DFT results

When MnAl2O4 spinel (Fd-3m) is calculated with SCAN, the elastic modulus C33 is 281 GPa, the elastic modulus C44 is 105 GPa and the elastic modulus C66 is 105 GPa. Experimentally, it has a C44 of 124.9 GPa (single crystal, Brillouin scattering). We ran rVV10 on pyrite-type NiS2 (Pa-3) and found that its elastic modulus C33 is 147 GPa, its elastic modulus C44 is 53.5 GPa and its elastic modulus C66 is 53.5 GPa. We ran HSE06+D3 on B1 yttrium antimonide and found that its elastic modulus C33 is 183 GPa, its elastic modulus C44 is 27.6 GPa and its elastic modulus C66 is 27.6 GPa. We ran r2SCAN on titanium tin carbide MAX phase (P6_3/mmc, No. 194) and found that its elastic modulus C33 is 278 GPa and its elastic modulus C66 is 96.0 GPa. We ran r2SCAN+D4 on zircon (ZrSiO4) and found that its elastic modulus C33 is 484 GPa, its elastic modulus C44 is 111 GPa and its elastic modulus C66 is 48.9 GPa. When it is measured, the C33 is 490 GPa (zircon), the C44 is 113.5 GPa (zircon, 293 K, resonant ultrasound spectroscopy) and the C66 is 48.3 GPa (zircon, single crystal, 298 K, nonmetamict). We ran optB86b-vdW on rhombohedral BiFeO3 (R3c) and found that its elastic modulus C33 is 145 GPa, its elastic modulus C44 is 36.9 GPa and its elastic modulus C66 is 44.7 GPa. In the lab, it shows a C44 of 40 GPa (by acoustic pump-probe spectroscopy, on a single crystal). We ran LAK on rutile zinc difluoride (P4_2/mnm, No. 136) and found that its elastic modulus C33 is 206 GPa, its elastic modulus C44 is 35.8 GPa and its elastic modulus C66 is 78.4 GPa. In the lab, it shows a C33 of 192.2 GPa, a C44 of 39.5 GPa and a C66 of 80.7 GPa. When rock-salt rubidium iodide (Fm-3m, No. 225) is calculated with MS2, the elastic modulus C33 is 26.6 GPa, the elastic modulus C44 is 3.0 GPa and the elastic modulus C66 is 3.0 GPa. In experiments on RbI (Fm-3m), the C44 is 2.78 GPa (on a single crystal). When CsCl-type MgAg is calculated with B3LYP, the elastic modulus C33 is 82.5 GPa, the elastic modulus C44 is 45.4 GPa and the elastic modulus C66 is 45.4 GPa. Measurements on MgAg (Pm-3m) find a C44 of 49.4 GPa (beta', single crystal, 200 K). When YAlO3 (yttrium orthoaluminate) (Pnma, No. 62) is calculated with r2SCAN, the elastic modulus C33 is 389 GPa, the elastic modulus C44 is 147 GPa and the elastic modulus C66 is 170 GPa. We ran PBE0 on Ti2InC (P6_3/mmc, No. 194) and found that its elastic modulus C33 is 284 GPa, its elastic modulus C44 is 99.3 GPa and its elastic modulus C66 is 123 GPa. We ran revTPSS on Mo2N (I41/amd) and found that its elastic modulus C33 is 417 GPa, its elastic modulus C44 is 51.7 GPa and its elastic modulus C66 is 157 GPa.